{"formula": "In2AlPAs2", "sg": "P3m1", "xc": "B3LYP", "calculated minimum vertical band gap [eV]": 1.276}
{"formula": "B20 CoSi", "sg": "P213", "case": "+1% biaxial strain in the (001) plane, other dimensions held", "xc": "LDA", "strain-induced change in total energy [meV/atom]": 3.547, "avg. in-plane stress (+ = tension) [GPa]": 5.429}
{"formula": "CsH2PO4", "sg": "P21/m", "case": "+1.5% biaxial strain in the (001) plane", "xc": "PET-MAD-S 1.6 (machine-learned potential)", "strain-induced change in total energy [meV/atom]": 1.165, "avg. in-plane stress (+ = tension) [GPa]": 0.825}
{"formula": "NbSi5C3Ge3", "sg": "P3m1", "case": "+3.6% biaxial strain in the (0001) plane, other dimensions held", "xc": "PBE", "near-Fermi-level density of states (DOS, window half-width ≈ 0.4 eV) [states/eV per atom]": 0.292, "strain-induced change in total energy [meV/atom]": 23.70, "avg. in-plane stress (+ = tension) [GPa]": 6.613}
{"formula": "ordered Si0.5Ge0.25Sn0.25", "sg": "R3m", "case": "-2.4% equibiaxial strain in (0001)", "xc": "PBEsol", "mean atomic volume [Å^3/atom]": 23}
{"formula": "VFe3N", "sg": "P4/mmm", "case": "-0.5% equibiaxial strain in (110)", "xc": "PBEsol", "remark": "doubtful", "mean atomic volume [Å^3/atom]": 10}
{"formula": "Mg3Au", "sg": "P63/mmc", "case": "-0.8% equibiaxial strain in (0001)", "xc": "PBEsol", "mean atomic volume [Å^3/atom]": 20, "experimental value": "unstrained Mg3Au (P63/mmc): volume = 19.72 Å³/atom (diffraction)"}
{"formula": "HgGaAl4Se8", "sg": "F-43m", "xc": "PBEsol", "near-Fermi-level density of states (DOS, window half-width ≈ 0.4 eV) [states/eV per atom]": 0.141}
{"formula": "TaRe2S5Se", "case": "sheet, uniaxial strain of -1.2% in the sheet plane, transverse to the shortest primitive vector", "xc": "PBE", "strain-induced change in total energy [meV/atom]": 1.320, "σ2D (uniaxial, tensile positive) [N/m]": -1.076}
{"formula": "Nb2CO2", "case": "sheet, isotropic in-plane strain of +1%", "xc": "MACE-MPA-0 (machine-learned potential)", "strain-induced change in total energy [meV/atom]": 3.195, "mean in-plane stress (σxx + σyy)/2 (negative in compression) [N/m]": 2.916}
{"formula": "MoSSe", "sg": "P3m1", "xc": "PET-OMat-S+D3(BJ) (machine-learned potential)", "enthalpy of formation [eV per atom]": -0.8}
{"formula": "La3FeAl2O9", "sg": "P4/mmm", "case": "+3% uniaxial strain along [001], other dimensions held", "xc": "PBE", "near-Fermi-level density of states (DOS, window half-width ≈ 0.4 eV) [states/eV per atom]": 0.162, "spin polarization near the Fermi level [%]": -47.84, "uniaxial stress (+ tensile, − compressive) [GPa]": 4.306}